DFT results

In the lab, FeB4 (Pnnm) shows a volume of 7.28 Å³/atom (diffraction). According to GGA-PBE, FeB4 (Pnnm) has a volume of 7.2 Å³ per atom.